Computed values

formula	symmetry	method	volume [Å³ per atom]	experiment
Sr2InTaO6	Fm-3m	LDA	13	volume = 13.84 Å³/atom (diffraction)
Tl5HgVO6	P-31c	PBE+U	18	-